Calculated properties

We ran SevenNet-0 (machine-learned potential) on B2 CuY (same cell size and shape as YRh) (remark: without LO-TO splitting) and found that its highest zone-center phonon is 113 cm⁻¹.

When trigonal PbSiP₂ (P3m1) is calculated with SevenNet-l3i5+D3(BJ) (machine-learned potential) (remark: without LO-TO splitting), the highest zone-center phonon is 505 cm⁻¹.

When RuBi2FeO6 (C2/m) is calculated with PET-OMat-S (machine-learned potential) (remark: without LO-TO splitting), the highest zone-center phonon is 634 cm⁻¹.

When C14 Mg₂Sr (same cell size and shape as BaMg₂) is calculated with LDA (remark: without LO-TO splitting), the highest zone-center phonon is 224 cm⁻¹.

When rhombohedral SrBaO₂ (R3̄m) (-4.5% biaxial strain in (0001), no Poisson relaxation) is calculated with PBE (remark: without LO-TO splitting), the highest zone-center phonon is 440 cm⁻¹.

When cubic CoZrSb (F4̄3m) (same cell size and shape as ZrCoBi) is calculated with PET-OMat-S (machine-learned potential) (remark: without LO-TO splitting), the highest zone-center phonon is 203 cm⁻¹.

We ran PBEsol+D3 on cubic HgCsCl₃ (remark: without LO-TO splitting) and found that its highest zone-center phonon is 241 cm⁻¹.

We ran PET-MAD-S 1.6+D3(BJ) (machine-learned potential) on cubic Ge₅SiN₈ (F4̄3m) (remark: without LO-TO splitting) and found that its highest zone-center phonon is 894 cm⁻¹.

We ran LDA on cubic PtReSb (F4̄3m) (same cell size and shape as MnPtSb) (remark: doubtful; without LO-TO splitting) and found that its highest zone-center phonon is 170 cm⁻¹.

When rhombohedral AlCu₂Ag (R3̄m) is calculated with optB88-vdW (remark: without LO-TO splitting), the highest zone-center phonon is 291 cm⁻¹.

We ran SevenNet-l3i5 (machine-learned potential) on rhombohedral CdPbSSe (R3m) (remark: without LO-TO splitting) and found that its highest zone-center phonon is 193 cm⁻¹.

When tetragonal NbTiSr₂O₆ (P4/mmm) (+3% biaxial strain in (001), no Poisson relaxation) is calculated with r2SCAN (remark: without LO-TO splitting), the highest zone-center phonon is 625 cm⁻¹.

We ran LDA on cubic NiPtSi (F4̄3m) (under 5 GPa pressure) (remark: without LO-TO splitting) and found that its highest zone-center phonon is 301 cm⁻¹.

When cubic Cs₂TiCl₆ (cesium titanium(IV) chloride) (Fm3̄m) is calculated with PW91 (remark: without LO-TO splitting), the highest zone-center phonon is 321 cm⁻¹.

When rhombohedral ZnCdSeTe (R3m) (-0.8% equibiaxial strain in (0001)) is calculated with PBE (remark: without LO-TO splitting), the highest zone-center phonon is 196 cm⁻¹.

When rhombohedral ZnMg₄O₅ (R3̄m) is calculated with SevenNet-l3i5+D3(BJ) (machine-learned potential) (remark: without LO-TO splitting), the highest zone-center phonon is 634 cm⁻¹.

When γ-cuprous bromide (F4̄3m) is calculated with PBE (remark: without LO-TO splitting), the highest zone-center phonon is 120 cm⁻¹. Measurements on it find a highest zone-centre phonon of 138 cm⁻¹ (single crystal, 80 K, Raman).

When trigonal Zr₃Sr₂BaO₉ (P3̄m1) is calculated with rigid-ion Morse (force field) (remark: without LO-TO splitting), the highest zone-center phonon is 947 cm⁻¹.

When cubic hafnium dioxide (Fm3̄m) is calculated with MACE-MPA-0 (machine-learned potential) (remark: without LO-TO splitting), the highest zone-center phonon is 575 cm⁻¹. When HfO2 (P21/c) is measured, the highest zone-centre phonon is 773 cm⁻¹ (Raman scattering).

We ran PBE on CsCl-type ZnAu (under 4 GPa pressure) (remark: without LO-TO splitting) and found that its highest zone-center phonon is 144 cm⁻¹.

When SnZnSe2 (P4mm) (on the lattice of SnZnS2) is calculated with vdW-DF-cx (remark: without LO-TO splitting), the highest zone-center phonon is 248 cm⁻¹.

When rhombohedral AlScMgO₄ (R3m) (+1.5% equibiaxial strain in (0001)) is calculated with PBE (remark: without LO-TO splitting), the highest zone-center phonon is 709 cm⁻¹. When unstrained AlScMgO4 (alloy, R-3m) is measured, the highest zone-centre phonon is 840 cm⁻¹ (polarised Raman scattering).

We ran r2SCAN on monoclinic GaIn₃N₄ (Pm) (shear strain of +1.2% between the [010] and [100] directions) (remark: without LO-TO splitting) and found that its highest zone-center phonon is 624 cm⁻¹.

When cubic Al₃GaN₄ (P4̄3m) (-3% equibiaxial strain in (001)) is calculated with PBEsol (remark: without LO-TO splitting), the highest zone-center phonon is 740 cm⁻¹.

When Ga4SeS3 (P3m1) is calculated with PET-OMat-S+D3(BJ) (machine-learned potential) (remark: without LO-TO splitting), the highest zone-center phonon is 348 cm⁻¹.

We ran PBEsol on tetragonal AlGa₂YN₄ (P4̄2m) (remark: without LO-TO splitting) and found that its highest zone-center phonon is 686 cm⁻¹.

We ran PBE on auricupride (Cu₃Au) (remark: without LO-TO splitting) and found that its highest zone-center phonon is 203 cm⁻¹.

When Zn2PI (R-3m) is calculated with MACE-MPA-0 (machine-learned potential) (remark: without LO-TO splitting), the highest zone-center phonon is 194 cm⁻¹.

We ran PET-MAD-S 1.6 (machine-learned potential) on monoclinic Al₆P₂As₃Sb (Cm) (+1.6% [001] uniaxial strain, lateral dimensions fixed) (remark: without LO-TO splitting) and found that its highest zone-center phonon is 388 cm⁻¹.

We ran PET-OMAD-S (machine-learned potential) on BiSb (R3m) (remark: without LO-TO splitting) and found that its highest zone-center phonon is 117 cm⁻¹.

We ran PBEsol on CdHgS2 (P-4m2) (-1.5% biaxial strain in the (001) plane) (remark: without LO-TO splitting) and found that its highest zone-center phonon is 285 cm⁻¹.

We ran GFN1-xTB (tight binding) on Ge7C (P-43m) (remark: without LO-TO splitting) and found that its highest zone-center phonon is 311 cm⁻¹.